## NbWO5 [I4mm], constrained to the TiWO5 lattice
PBEsol results
density of states within about 0.2 eV of the Fermi level: 0.252 states/eV per atom

## A15 Cr3Ge
AM05 results
density of states within about 0.2 eV of the Fermi level: 0.740 states/eV per atom

## rock-salt ZrC [Fm-3m]
PBE results
density of states within about 0.2 eV of the Fermi level: 0.151 states/eV per atom
mean Fermi velocity: 5.637 10⁵ m/s

## SbTaP2I2 [P-6m2], at 1.5 GPa
PBEsol results
density of states within about 0.2 eV of the Fermi level: 0.412 states/eV per atom

## Zn3SiSe [P3m1]
PBEsol results
density of states within about 0.2 eV of the Fermi level: 0.186 states/eV per atom

## Sc2MnFeSi2 [P-4m2]
PBEsol results
density of states within about 0.2 eV of the Fermi level: 0.916 states/eV per atom
spin polarisation near the Fermi level: -33.33 %
largest spin moment on one atom: 2.005 μB

## NbCrN2 [P4/mmm], +3% strain applied along the [100] axis
PBEsol results
density of states within about 0.2 eV of the Fermi level: 0.475 states/eV per atom
mean Fermi velocity: 5.699 10⁵ m/s
spin polarisation near the Fermi level: 6.61 %
largest spin moment on one atom: 2.421 μB
uniaxial stress, positive in tension: 11.28 GPa

## NbWS4, atomically thin sheet, under an in-plane biaxial strain of +2%
PBEsol results
density of states within about 0.2 eV of the Fermi level: 0.415 states/eV per atom
energy relative to the unstrained cell: 11.44 meV/atom
mean in-plane stress, positive in tension: 3.035 N/m

## Ru3Co [Imm2], -3% strain applied along the [010] axis
PBE+rVV10L results
density of states within about 0.2 eV of the Fermi level: 1.014 states/eV per atom
mean Fermi velocity: 3.971 10⁵ m/s
spin polarisation near the Fermi level: 1.91 %
largest spin moment on one atom: 0.657 μB
energy relative to the unstrained cell: 18.89 meV/atom
uniaxial stress, positive in tension: -15.57 GPa

## PtCoSi2 [P21/m]
PBE results
density of states within about 0.2 eV of the Fermi level: 0.196 states/eV per atom

## Ru3Co3Ni [R3m], +1.5% strain applied along the [0001] axis
PBEsol results
density of states within about 0.2 eV of the Fermi level: 1.434 states/eV per atom
spin polarisation near the Fermi level: -23.21 %
largest spin moment on one atom: 1.469 μB
energy relative to the unstrained cell: 3.373 meV/atom
uniaxial stress, positive in tension: 6.220 GPa

## HfNbO4 [P-4m2], P = 1.5 GPa
revTPSS results
density of states within about 0.2 eV of the Fermi level: 0.660 states/eV per atom

## CoB [Pnma], P = 5 GPa
SCAN results
remark: doubtful
density of states within about 0.2 eV of the Fermi level: 0.157 states/eV per atom

## TiSnSe4, sheet, +4.8% biaxial strain in its plane
PBEsol results
remark: doubtful
density of states within about 0.2 eV of the Fermi level: 0.355 states/eV per atom

## NiSi [P63/mmc], starting from the wurtzite structure
TPSS results
density of states within about 0.2 eV of the Fermi level: 0.502 states/eV per atom
mean Fermi velocity: 7.012 10⁵ m/s

## La2RuCuSb4 [P-4m2], ε_biax = +1% in the (100) plane
PBEsol results
density of states within about 0.2 eV of the Fermi level: 0.746 states/eV per atom
largest spin moment on one atom: 0.000 μB

## TaMnMoP3 [R3]
AM05 results
density of states within about 0.2 eV of the Fermi level: 0.580 states/eV per atom
spin polarisation near the Fermi level: -11.94 %
largest spin moment on one atom: 0.496 μB

## Mo [Im-3m]
r²SCAN+rVV10 results
density of states within about 0.2 eV of the Fermi level: 0.558 states/eV per atom
mean Fermi velocity: 8.424 10⁵ m/s
Drude plasma energy (mean over directions): 8.680 eV
resistivity times mean free path, ρλ (mean over directions): 6.245 10⁻¹⁶ Ω m²
measured: plasma energy = 7.5 eV; Mo (Im-3m): product of resistivity and mean free path = 6.2 10⁻¹⁶ Ω m² (film, 295 K, by Fuchs' model, Fuchs-Sondheimer fit of resistivity against thickness)

## hcp Ag
PBEsol results
density of states within about 0.2 eV of the Fermi level: 0.290 states/eV per atom
mean Fermi velocity: 12.89 10⁵ m/s

## WTiO4 [Cmmm]
PBE results
density of states within about 0.2 eV of the Fermi level: 0.631 states/eV per atom

## Co3Pt3PdZn [P4mm]
AM05 results
density of states within about 0.2 eV of the Fermi level: 1.043 states/eV per atom
spin polarisation near the Fermi level: -64.54 %
largest spin moment on one atom: 1.849 μB

## BC8 Sn
PBEsol results
density of states within about 0.2 eV of the Fermi level: 0.303 states/eV per atom
energy relative to the diamond structure: 59.99 meV/atom

## B2 MgLi [Pm-3m]
PBE results
density of states within about 0.2 eV of the Fermi level: 0.415 states/eV per atom
mean Fermi velocity: 9.253 10⁵ m/s
shear modulus (Hill average): 19.87 GPa
Young's modulus (Hill average): 48.40 GPa
elastic constant C44: 34.79 GPa

## GeSiCSn [Pmm2], P = 10 GPa
PBEsol results
density of states within about 0.2 eV of the Fermi level: 0.240 states/eV per atom
mean Fermi velocity: 8.883 10⁵ m/s

## cubic Laves phase YAl2
rSCAN results
density of states within about 0.2 eV of the Fermi level: 0.529 states/eV per atom

## Ni [Fm-3m], +1.5% biaxial strain in the (111) plane, other dimensions held
PBEsol results
density of states within about 0.2 eV of the Fermi level: 1.709 states/eV per atom
mean Fermi velocity: 2.783 10⁵ m/s
spin polarisation near the Fermi level: -79.77 %
largest spin moment on one atom: 0.629 μB
energy relative to the unstrained cell: 7.236 meV/atom
mean in-plane stress, positive in tension: 7.435 GPa
measured: unstrained Ni (Fm-3m): ordered moment = 0.62 μB (for Ni, neutron scattering)

## NbTaSi4 [Amm2]
PBE results
density of states within about 0.2 eV of the Fermi level: 0.414 states/eV per atom

## Hf2S2SeTe [P3m1], +2.4% biaxial strain in (0001), no Poisson relaxation
PBE+D3(BJ) results
remark: doubtful
density of states within about 0.2 eV of the Fermi level: 0.263 states/eV per atom

## Ag2CuAl [I-4m2]
PBEsol results
density of states within about 0.2 eV of the Fermi level: 0.312 states/eV per atom
mean Fermi velocity: 9.998 10⁵ m/s

## ZrAlCSi [R3m]
PBE results
density of states within about 0.2 eV of the Fermi level: 0.415 states/eV per atom
mean Fermi velocity: 4.603 10⁵ m/s

## MoNbS4, sheet
PBE results
density of states within about 0.2 eV of the Fermi level: 0.489 states/eV per atom

## MgLiBi [P4/nmm]
r²SCAN+D4+SOC results
density of states within about 0.2 eV of the Fermi level: 0.188 states/eV per atom